Benchmark for Ba2GdNbO6 (I4/m)

### Lattice constant a
| source | value | notes |
|---|---|---|
| r2SCAN0 | 5.968 Å | calculated |
| PBEsol | 5.94 Å | calculated |
| PBE0 | 5.979 Å | calculated |
| BLYP | 6.094 Å | calculated |
| r2SCAN+D4 | 5.979 Å | calculated |
| HSE06 | 5.979 Å | calculated |
| r2SCAN | 5.992 Å | calculated |
| LDA | 5.883 Å | calculated |
| PBE | 6.023 Å | calculated |
| r2SCAN+D3 | 5.972 Å | calculated |
| RPBE | 6.084 Å | calculated |
| HSE06+D3 | 5.919 Å | calculated |
| r2SCANh | 5.982 Å | calculated |
| revPBE | 6.066 Å | calculated |
| experiment | 5.994 Å | tetragonal |
| experiment | 5.996 Å | powder, 295 K, combined synchrotron X-ray and neutron Rietveld refinement |
| experiment | 5.999 Å | diffraction |

### Volume
| source | value | notes |
|---|---|---|
| BLYP | 16.15 Å³/atom | calculated |
| r2SCAN+D4 | 15.28 Å³/atom | calculated |
| r2SCAN0 | 15.18 Å³/atom | calculated |
| HSE06 | 15.27 Å³/atom | calculated |
| PBEsol | 15.03 Å³/atom | calculated |
| r2SCAN+D3 | 15.23 Å³/atom | calculated |
| r2SCAN | 15.37 Å³/atom | calculated |
| revPBE+D3 | 15.35 Å³/atom | calculated |
| r2SCANh | 15.29 Å³/atom | calculated |
| RPBE | 16.06 Å³/atom | calculated |
| LDA | 14.63 Å³/atom | calculated |
| PBE0 | 15.27 Å³/atom | calculated |
| HSEsol | 14.89 Å³/atom | calculated |
| PBE | 15.62 Å³/atom | calculated |
| experiment | 15.33 Å³/atom | diffraction |

### Static dielectric constant
| source | value | notes |
|---|---|---|
| r2SCAN+D3, with HSE06's ε∞ | 43 | calculated |
| HSE06+D3 | 40 | calculated |
| r2SCAN and HSE06 | 46.2 | calculated |
| revPBE+D3 | 50 | calculated |
| B3LYP | 53.6 | calculated |
| r2SCAN+D4, with HSE06's ε∞ | 44.3 | calculated |
| LDA | 45 | calculated |
| PBE | 61.2 | calculated |
| HSE06 | 50.3 | calculated |
| PBE0 | 49.2 | calculated |
| HSEsol | 44.6 | calculated |
| PBE+D3 | 49.8 | calculated |
| r2SCAN, with HSE06's ε∞ | 46.2 | calculated |
| PBEsol | 50.8 | calculated |
| experiment | 40 | Hakki-Coleman resonator |